Simulation summary

Formula  Symmetry  System  Functional  Remark  Result  experimental value
Ba$_{2}$ZrSnO$_{6}$  No. 123  -  rigid-ion Morse (force field)  -  volume per atom 14.4 Å^3/atom  -
K$_{2}$MnV$_{2}$O$_{7}$  No. 113  -  PBEsol  -  E$_{form}$ -2.27 eV/atom  -
Fe$_{2}$CoPt$_{3}$Ni$_{2}$  No. 160  -  EAM (force field)  -  bulk modulus B$_{0}$ 176 GPa  -
WReS$_{2}$Te$_{2}$  No. 6  -  PET-OMat-S (machine-learned potential)  doubtful: it includes the strain energy of another functional's geometry  E$_{form}$ -0.21 eV/atom  -
TaSi (0001) surface  No. 194  9.8 Å film  r²SCAN  doubtful  D(E) averaged from about 0.2 eV below to about 0.2 eV above E$_{F}$ 0.394 states/eV per atom  -
GaTeCl  No. 58  -  SCAN  doubtful: it includes the strain energy of another functional's geometry  E$_{form}$ -0.82 eV/atom  -
Hf$_{2}$ZrNb$_{2}$S$_{10}$  -  Sb substitutional on S (site 6 of 10) in a sheet, 5% Sb  PBEsol  -  vertical distance between the top and bottom atoms 3.536 Å; ⟨d⟩ from the doped site to its 3 NNs 2.946 Å; per-atom area change ΔA/A$_{0}$ -0.573 %  -
YScAlN3  P3m1  (11-20) surface, 4.8 Å film  PBEsol  -  E$_{surf}$ 2.56 J m⁻²  -
C16 Zr$_{2}$Fe  -  -  PET-OMat-S (machine-learned potential)  -  E$_{form}$ -0.14 eV/atom  -
GeSi$_{3}$C$_{3}$Sn  No. 156  -  r²SCAN  -  lattice constant a 3.383 Å; cell length c 11.38 Å  -
t-tellurium  -  -  PBEsol  -  lattice constant a 4.314 Å; cell length c 5.962 Å  a = 4.45, c = 5.95 Å (hexagonal, helical chains, 295 K)
Mg$_{2}$SSe  No. 156  -  SCAN  doubtful: it includes the strain energy of another functional's geometry  E$_{form}$ -1.55 eV/atom  -
Ti$_{12}$Si$_{12}$C$_{23}$As  No. 156  -  PBEsol  doubtful: the moment doesn't fit the electron count, so bands are partly filled on this k-mesh  calculated largest E$_{g}$ near the Fermi energy 0.733 eV; calculated HOMO-LUMO gap 0.000 eV  -
GaAlN$_{2}$  No. 156  neutral interstitial Ga, 36-atom cell, from the pure elements  AM05  doubtful: it includes the strain energy of another functional's geometry  formation enthalpy 8.51 eV  -
rock-salt calcium monotelluride (110) surface  -  4.5 Å film  LAK  -  calculated E$_{g}$ 2.49 eV  bulk CaTe (Fm-3m): optical gap 4.1 eV
HfZrTi$_{2}$Si$_{3}$Ge  No. 6  -  PBE  -  E$_{form}$ -0.76 eV/atom  -
wurtzite AlN  P63mc  (10-10) surface, 13.5 Å film  PBEsol  -  E$_{surf}$ 2.32 J m⁻²  -
anatase titania (110) surface  No. 141  5.3 Å film  LDA+U  -  IP 7.41 eV  TiO2 (anatase, I41/amd): ionisation energy 7.3 eV (valence band maximum relative to vacuum)
Ge$_{5}$Sn (100) surface  No. 119  6.2 Å film, hydrogen-capped  PBEsol  -  IP 4.48 eV  -
Hf$_{2}$S$_{3}$Se  No. 8  sheet, 2 layers  r²SCAN+D3(BJ)  -  mean distance to the closest neighbouring atom 2.560 Å; vertical distance between the top and bottom atoms 9.046 Å; average layer spacing d$_{avg}$ 6.008 Å  -
PbSiC$_{2}$  No. 160  neutral interstitial Li atom, under -1% of biaxial strain in the (0001) plane (on the ordered crystal's own axes), 28-atom cell, from the pure elements  PET-OMAD-S (machine-learned potential)  -  formation enthalpy -0.10 eV  -
cubic aluminum trifluoride  -  neutral F vacancy, 32-atom cell  r²SCAN  -  average outward relaxation of the first-neighbor shell around the defect -0.029 Å; greatest distance moved by any host atom 0.029 Å  -
CdTl$_{2}$In$_{2}$As$_{4}$Se  No. 160  -  MACE-MPA-0+D3(BJ) (machine-learned potential)  -  volume per atom 29.5 Å^3/atom  -
Zr$_{2}$GeSiO$_{8}$  No. 6  -  PBEsol  -  mean Zr–neighbor distance (6 nearest neighbors) 2.072 Å  -